{"compound": "In3AsSe2", "space_group": "P3m1", "method": "r2SCAN+rVV10", "total magnetic moment per atom [Bohr magnetons per atom]": 0.00}
{"compound": "calcium scandate (CaSc2O4)", "space_group": "No. 227", "system": "(100) face", "method": "r²SCAN", "remark": "may be polar", "E_surf [J/m²]": 1.77}
{"compound": "Hf2TaW2C5", "space_group": "No. 156", "method": "r²SCAN", "ΔHf [eV atom⁻¹]": -0.57}
{"compound": "Ba2ScWO5N", "space_group": "No. 107", "method": "r²SCAN", "ΔHf [eV atom⁻¹]": -2.90}
{"compound": "MgAl2GeAs4", "space_group": "Pmn21", "system": "(010) surface", "method": "r2SCAN+rVV10", "ionization potential (IP) [eV]": 5.55}
{"compound": "ordered TiGe1.5Si0.5", "space_group": "No. 5", "method": "r²SCAN", "total magnetic moment per atom [Bohr magnetons per atom]": 0.00}
{"compound": "Fe8MoO3(PO4)(P2O7)3", "space_group": "No. 1", "method": "r2SCAN+U", "density [g/cc]": 3.98, "formation energy with respect to competing phases [meV/atom]": 32}
{"compound": "KSc3SnS6", "space_group": "No. 11", "method": "r2SCAN+rVV10", "V/N [A^3/atom]": 22.8}
{"compound": "silicon dichloride (SiCl2)", "space_group": "No. 62", "method": "r2SCAN+rVV10", "bulk modulus B [GPa]": 12}
{"compound": "K2BeS2", "space_group": "Ibam", "method": "r²SCAN", "V/N [A^3/atom]": 23.5}
{"compound": "cadmium gallium selenide (CdGa2Se4)", "space_group": "No. 7", "method": "HSE06", "theoretical Eg (direct) [eV]": 2.42, "theoretical SOC-corrected band gap [eV]": 2.30, "lab value": "CdGa2Se4 (I-4): smallest direct gap 2.5 eV (direct, photoconductivity), band gap 2.43 eV"}
{"compound": "Li2ZnMo2O8", "space_group": "No. 146", "method": "r²SCAN", "theoretical Eg (direct) [eV]": 4.58}